Computed values

crystal, symmetry, system, theory, remark, result, experimental value
CoV₂Si₂, #127, -, DFT-PBEsol, -, "near-Fermi-level density of states (DOS, window half-width ≈ 0.2 eV) 0.880 states/eV per atom; spin polarization near the Fermi level -3.07 %; largest on-site spin moment 0.439 Bohr magnetons", -
RuNi₃Al₄, #123, -, DFT (r2SCAN), -, elastic stiffness c33 255.1 GPa; elastic stiffness c44 133.8 GPa; polycrystalline Poisson's ratio ν (Hill average) 0.294; v_L (polycrystal) 6.830 km s⁻¹; polycrystalline transverse sound velocity 3.689 km s⁻¹; Debye temperature (elastic) 533.4 K, -
CdSnSeTe, #186, -, vdW-DF, doubtful: it includes the strain energy of another functional's geometry, E_f -0.31 eV atom⁻¹, -
C₁₆H₆S₆, #15, pressure: 1 GPa, rVV10, -, average volume per atom 11.9 Å3/atom, "C16H6S6 (C2/c) at ambient pressure: volume 12.73 Å³/atom (160 K, diffraction)"
red lead, #55, pressure: 6 GPa, DFT (r2SCAN), -, hole effective mass (harmonic mean over directions) 0.344 m₀, -
Ca₂PbCl₆, #162, -, HSE06+BSE, -, lowest direct exciton binding energy 0.989 eV; excitation energy of the lowest-lying bright excitonic state 4.110 eV; refractive index at λ = 589 nm from the Bethe–Salpeter equation 1.976, -
Si₃C₂Sn, #156, -, DFT-PBEsol, -, average volume per atom 15.1 Å3/atom, -
zinc diselenide, #225, -, hybrid DFT (HSE06), -, calculated band gap E_g 0.00 eV, -
Cd₂SnO₃, #164, -, optPBE-vdW, -, E_f -1.12 eV atom⁻¹, -
TiAg, #123, -, PET-OMat-S (machine-learned potential), -, incompressibility 103 GPa, -
K₃Rb₂AuO₂Te, #115, -, HISS, -, average electron effective mass 0.89 m₀, -
cadmium oxide, #186, -, hybrid DFT (HSE06), -, calculated band gap E_g 1.04 eV, "CdO (rocksalt, Fm-3m): band gap 0.84 eV (300 K, indirect)"